Calculated properties

HSEsol+SOC run on WP2 (Cmc21) finished: theoretical band-gap energy = 0.00 eV; vs observed: band gap 0 eV (a metal, no gap)
vdW-DF2 run on Li2O (Pnma), +2.4% biaxial strain in the (001) plane finished: total energy per atom referenced to zero strain = 4.772 meV/atom, ⟨σ∥⟩ (tension positive) = 3.596 GPa
PET-MAD-S 1.6 (machine-learned potential) run on ScNb₅ (No. 65) finished: ΔHf = 0.07 eV atom⁻¹
WC run on Mg₄VPAs₆ (No. 8) (remark: doubtful: it includes the strain energy of another functional's geometry) finished: ΔHf = -0.18 eV atom⁻¹
AM05 run on HfMo2Si6 (C222) finished: ΔHf = -0.61 eV atom⁻¹
BEEF-vdW run on InScB₂P₄ (No. 121) finished: mean atomic volume = 17.4 Å³ per atom
WC run on Hf2AgCu (P4/mmm) finished: ΔHf = -0.04 eV atom⁻¹
HSE06 run on stannite Cu2ZnGeSe4 (I-42m), -3.6% uniaxial strain along [100], other dimensions held finished: theoretical band-gap energy = 0.94 eV; vs observed: unstrained Cu2ZnGeSe4 (phase not stated): band gap 1.63 eV (direct)